DFT results

- Al₂AuCuS₄ (space group I4̄): mBJ theoretical energy band gap 1.89 eV
- open-framework Si (Si24), +2.25% shear deformation between [010] and [001]: HSE06 hybrid DFT theoretical energy band gap 1.02 eV; vs observed: unstrained Si (Si24, orthorhombic, Cmcm): band gap 1.3 eV (direct, approximate value)
- RbNaTa2O6 (space group Fm-3m), on the lattice of KNaTa2O6: MGGAC theoretical energy band gap 2.82 eV
- In2Al3N5 (space group R3m), at 5 GPa: evGW@r2SCAN theoretical energy band gap 2.46 eV
- ZnMgTe₂ (space group P4̄m2): PBEsol+D3(BJ) theoretical energy band gap 1.68 eV
- BN (space group Fmm2): HISS theoretical energy band gap 5.29 eV; vs observed: BN (hexagonal, P63/mmc): band gap 6.4 eV (approximate)
- CuPt₂As (space group Fm3̄m): HSE06 hybrid DFT theoretical energy band gap 0.00 eV
- scheelite-type MoCaO₄ (space group I4₁/a), ε_biax = +2% in the (001) plane: HSE06 hybrid DFT theoretical energy band gap 4.90 eV; vs observed: unstrained MoCaO4 (tetragonal scheelite, I41/a): band gap 3.79 eV (powder, UV-vis diffuse reflectance)
- ZnSrSO₅ (space group C2/c): HISS theoretical energy band gap 4.72 eV
- Hg₂Zn₂Se₃Te (space group P3m1), lattice parameters set to Cd₂Hg₂Se₃Te values: N12-SX theoretical energy band gap 0.29 eV
- Hf₅Ta₂ (space group I4/mmm): HISS theoretical energy band gap 0.00 eV
- RhP (space group Pnma): HSE06 hybrid DFT theoretical energy band gap 0.00 eV; vs observed: RhP (phase not stated): band gap 0 eV (a metal, no gap)
- WNb (space group Fd3̄m), uniaxial strain ∥ [001]: -2%: MVS theoretical energy band gap 0.00 eV
- Ni₅Mo (space group P1̄): r2SCAN meta-GGA theoretical energy band gap 0.00 eV
- ZnHgSTe (space group I2₁2₁2₁), +1.5% [001] uniaxial strain, lateral dimensions fixed: DFT-LDA theoretical energy band gap 0.22 eV
- α-ZnP2 (space group P43212), +3% shear strain between [001] and [100]: r2SCAN meta-GGA theoretical energy band gap 1.62 eV; vs observed: unstrained ZnP2 (P41212): band gap 2.14 eV (300 K, indirect absorption edge)
- BeMgGe₂As₃P (space group P1): r2SCAN meta-GGA theoretical energy band gap 0.96 eV
- ZnCd3Se2Te2 (space group Cmm2): revPBE0 theoretical energy band gap 2.13 eV
- Ge3Si7 (space group Imm2), +1% uniaxial strain along [010]: HSE06 hybrid DFT theoretical energy band gap 0.94 eV; vs observed: Si0.70Ge0.30 (alloy, amorphous): optical gap 1.5 eV (film, hydrogenated (a-Si1-xGex:H))
- Ag₂PbSiS₃Se (space group P1): optPBE-vdW theoretical energy band gap 0.96 eV
- Cd₂Li₂Rb₂Se₃S (space group C2): DFT (PBEsol) theoretical energy band gap 1.58 eV
- CrAu₂O₂ (space group P3̄m1), ε_biax = -1% in the (0001) plane: WC theoretical energy band gap 0.00 eV
- TiZrSe₂Te₂ (space group P3m1), +1% [112̄0] uniaxial strain, lateral dimensions fixed: HSE06+D3(BJ) theoretical energy band gap 0.00 eV
- NbMo3 (space group P42/mmc): HSE06 hybrid DFT theoretical energy band gap 0.00 eV
- LiNO₂ (space group Amm2): DFT (PBEsol) theoretical energy band gap 0.90 eV
- GaIn₃Te₂SeS (space group Cm), +4.5% shear deformation between [001] and [010]: HSE06+D3(BJ) theoretical energy band gap 1.12 eV
- AgNaK₂F₆ (space group Fm3̄m): WC (remark: doubtful: a missing or small moment may come from starting with too little spin, or none) theoretical energy band gap 0.00 eV
- Ga₅In₃Se₅S₃ (space group P3m1), at p = 3 GPa: HSE06+D3(BJ) theoretical energy band gap 1.47 eV
- Ga₄Mg₂Ca (space group I4/mmm): rVV10 theoretical energy band gap 0.00 eV
- PdKRbBr₄ (space group Pmmm): AM05 theoretical energy band gap 1.25 eV
- SiO2 (space group P21/c), -0.75% biaxial strain in the (100) plane: DD-r2SCANH theoretical energy band gap 10.58 eV; vs observed: unstrained SiO2 (phase not stated): band gap 9.0 eV (300 K)
- AlGa₂NiIr₂Ti₃ (space group Amm2): HSE06 hybrid DFT theoretical energy band gap 0.00 eV